DFT results

Crystal; Space group; expt.; Functional; Remark; Volume [Å³ per atom]
MnCo4Pd4; I4/mmm; -; MACE-MPA-0 (machine-learned potential); -; 13.5
Sr2NiTeO6; I4/m; Sr2NiTeO6 (C2/m): volume 12.34 Å³/atom (diffraction); r2SCAN; not the ground state; 12.4